DFT results

We ran DFT (PBEsol) on α-Cl3CsPb and found that its density is 4.182 g/cm³, its average nearest-neighbor distance is 3.041 Å, its lattice parameter a is 5.617 Å and its mean Cl-site bond distance (CN = 2) is 2.809 Å. Experimentally, Cl3CsPb (Pm-3m) has a density of 4.168 g/cm³ (cubic perovskite, 323 K, X-ray) and a = 5.605 Å (diffraction).